DFT results

Formula; Symmetry; System; Functional; Remark; Volume [Å³/atom]; experiment
TaBiSr₂O₆; Amm2, orthorhombic; +1% biaxial strain parallel to (010); SevenNet-0 (machine-learned potential); -; 18; -
Na2PdC2; P-3m1; -; rSCAN; -; 18; -
In₂B₂P₃As; R3m, rhombohedral; -; PBEsol; -; 18; -
MoSTe; R3m, rhombohedral; -; optB88-vdW; -; 22; -
Ti₂ZrBa₃O₉; Pmm2, orthorhombic; +1.2% biaxial strain parallel to (001); rigid-ion Morse (force field); doubtful; 14; -
ZrSrO₃; Amm2, orthorhombic; at 1.5 GPa; PBEsol; -; 14; ZrSrO3 (Pnma) at ambient pressure: volume = 13.79 Å³/atom (diffraction)
ZrWS₂Te₂; P-6m2, hexagonal; -; optB88-vdW; -; 23; -
ZrSi₃O₈; P3, trigonal; +1.6% strain applied along the [0001] axis; PET-OMAD-S (machine-learned potential); -; 19; -
AgLaSb₂; P4/nmm, tetragonal; -1.2% biaxial strain parallel to (100); PET-OMAD-S (machine-learned potential); -; 25; -
MoRu; P-6m2; -0.8% biaxial strain in the (0001) plane; LDA; -; 14; -
GaPt₈Sc₂Sb; R3m, rhombohedral; at 3 GPa; PET-OMat-S (machine-learned potential); -; 18; -
LiAsCr₄O₈; I-4m2, tetragonal; +0.5% biaxial strain parallel to (001); PET-OMat-S (machine-learned potential); -; 11; -
Pb₂ZnCuO₆; R3, rhombohedral; -; PBEsol; -; 12; -
CsCl-type CsI; Pm-3m; -3.6% biaxial strain in the (110) plane; PET-OMAD-S (machine-learned potential); -; 43; unstrained CsI (Pm-3m): volume = 47.62 Å³/atom (diffraction)
Bi₂MnCa; I-4m2, tetragonal; +4.5% strain applied along the [100] axis; PBEsol; -; 26; unstrained Bi2MnCa (P4/nmm): volume = 28.05 Å³/atom (diffraction)
Al₂NiRu; P4/mmm, tetragonal; +3% biaxial strain parallel to (001); PBEsol; -; 13; -